Calculated properties

MgIn2 (I4/mmm)
functional: r2SCAN, from the optical spectrum
ω_p,intra: 9.28 eV

Rb2TeO3 (P-3, trigonal)
functional: r2SCAN meta-GGA
density: 4.18 g cm⁻³
formation energy with respect to competing phases: -108 meV/atom
energy of cohesion: 3.66 eV per atom

AcCrS3 (Imma)
functional: r2SCAN+rVV10
volume per atom: 20.9 A^3/atom

KBO2 (Fd-3m, cubic)
functional: r2SCAN meta-GGA
high-frequency dielectric constant: 2.91
wavenumber of the softest optical phonon: -130 cm⁻¹
highest zone-centre vibrational frequency including the LO shift: 1074 cm⁻¹

GaGeS (R-3m, rhombohedral)
functional: r2SCAN+rVV10
splitting between the top two valence bands at the VBM: 0.00 eV
minimum energy separation to the next conduction band for states near the CBM: 0.98 eV
minimum VB1–VB2 splitting over states near the VBM: 0.00 eV
absolute CBM offset between spin channels: 0.00 eV
abs(E_v↑ − E_v↓): 0.00 eV
avg. intralayer electron eff. mass: 0.18 m_0

PtMgGe (F-43m, cubic), compare: structure
functional: PBEsol against the same structure
PBEsol total energy minus that of the lower structure in the attempt's report: 70 meV/atom

Na2LiRhSn4 (P4/mmm)
functional: a learned potential, on a structure that the potential relaxed and DFT didn't
volume of the MLFF-optimized structure without DFT optimization: 21.23 A^3/atom
formation energy from a machine-learning potential on its own relaxed structure without DFT relaxation: -0.326 eV per atom
MLIP energy above competing phases (MLIP-relaxed structure, no DFT relaxation): 46 meV/atom

SbOBr (Ama2)
functional: r2SCAN+D4
volume per atom: 24.9 A^3/atom

HgAsO3 (P-31m)
functional: r2SCAN with independent particles and HSE06's gap, at long wavelengths
long-wavelength birefringence in the independent-particle approximation: 0.254
independent-particle refractive index in the long-wavelength limit: 2.01

Pt3YP (P4mm, tetragonal)
functional: phonons alone in PBEsol, at 300 K
electronic mean free path ℓ at T = 300 K: 5.9 nm

Rb2S2 (Immm, orthorhombic)
functional: r2SCAN+rVV10
theoretical band gap: 1.94 eV

MgBeS2 (I-42d)
functional: r2SCAN meta-GGA
volume per atom: 18.1 A^3/atom

La4As3 (I-43d, cubic)
functional: r2SCAN meta-GGA
density: 6.60 g cm⁻³
formation energy with respect to competing phases: 40 meV/atom
energy of cohesion: 5.01 eV per atom
density of states at the Fermi level: 1.10 per eV per atom

NiZnF6 (P312, trigonal)
functional: r2SCAN+U
modulus of elasticity in shear: 40 GPa
elastic modulus (E): 104 GPa

MgCs4C16 (P-3m1, trigonal)
functional: r2SCAN, from the optical spectrum
ω_p,intra: 2.89 eV

CaLaSi4 (P6/mmm)
functional: r2SCAN meta-GGA
formation enthalpy: -0.50 eV per atom

ZrGeTe3Se (P21/m, monoclinic)
functional: r2SCAN meta-GGA
in-plane m*_h,max/m*_h,min: 22.4
in-plane m*_h,min: 0.23 m_0

1T-NiTe2 (P-3m1)
functional: r2SCAN meta-GGA
electron-phonon resistivity at 300 K: 26.0 μΩ-cm

YCsO2 (P63/mmc, hexagonal)
functional: a calculation of effective masses (r2SCAN on HSE06's structure, without spin-orbit coupling)
avg. m_h*: 1.89 m_0
m*_DOS,e: 1.19 m_0
m*_e along the lightest axis: 0.41 m_0
electron effective mass in the heaviest direction: 0.78 m_0
vertical energy gap from the conduction band edge to the next band up: 0.61 eV
density of states effective mass of holes m_dh: 2.08 m_0

Cu2GeS3 (C2221, orthorhombic), no spin
functional: HSE06 hybrid DFT
theoretical minimum direct band gap: 1.44 eV
density: 4.39 g cm⁻³
expt.: Cu2GeS3 (Cc): band gap 1.59 eV (exciton photoluminescence); Cu2GeS3 (tetragonal): density 4.46 g/cm³ (experimental, not X-ray)

K2NaB3F12 (C2, monoclinic)
functional: r2SCAN+rVV10
volume per atom: 14.9 A^3/atom

Tc2RuP4 (C2/m)
functional: r2SCAN meta-GGA
magnetic moment: 0.00 Bohr magnetons per atom

Zn2HgCa2 (I4/mmm, tetragonal)
functional: r2SCAN meta-GGA
magnetic moment: 0.00 Bohr magnetons per atom

VO3H (C2, monoclinic)
functional: r2SCAN, of the electrons alone, at long wavelengths
birefringence magnitude: 0.625
optical refractive index: 2.344